{"formula": "Gd₃RbNa₂S₆", "sg": "C2/m", "xc": "HSE06", "max. atomic spin moment m_s [μ_B]": 7.014}
{"formula": "CdMoF6", "sg": "R-3", "case": "on the lattice of ZnMoF6", "xc": "HSE06", "max. atomic spin moment m_s [μ_B]": 1.278}
{"formula": "NaTbO₂", "sg": "I4₁/amd", "case": "-1% (001) biaxial strain", "xc": "r²SCAN", "max. atomic spin moment m_s [μ_B]": 5.885, "strain energy [meV/atom]": 2.134, "average in-plane stress (σ_xx + σ_yy)/2 (tensile > 0) [GPa]": -2.501}
{"formula": "Ni₂SiO₄ spinel", "xc": "PBEsol+SOC", "max. atomic spin moment m_s [μ_B]": 1.553, "maximum on-site orbital magnetic moment (absolute value) [μ_B]": 0.156, "experimental value": "Ni2SiO4 (Pnma): ordered moment = 2.08 μB (for Ni, the larger of two sites' moments, at 2 K, by neutron diffraction, on a powder)"}
{"formula": "NiO", "sg": "R-3m", "case": "uniaxial [11-20] strain of -2.25%", "xc": "WC+U", "max. atomic spin moment m_s [μ_B]": 1.727, "experimental value": "unstrained NiO (NaCl type, rhombohedrally distorted, R-3m): ordered moment = 1.8 μB (for Ni)"}
{"formula": "Fe₂PdPt", "sg": "I-4m2", "xc": "HSE06", "max. atomic spin moment m_s [μ_B]": 3.557}
{"formula": "RuCuBi₂O₆", "sg": "R3", "case": "under an applied pressure of 4 GPa", "xc": "HSE06", "remark": "not the ground state", "max. atomic spin moment m_s [μ_B]": 1.656}
{"formula": "CaMnF₆", "sg": "R-3", "case": "+1.5% (0001) biaxial strain, out-of-plane dimension fixed", "xc": "PBEsol", "max. atomic spin moment m_s [μ_B]": 2.477, "strain energy [meV/atom]": 0.305, "average in-plane stress (σ_xx + σ_yy)/2 (tensile > 0) [GPa]": 0.215}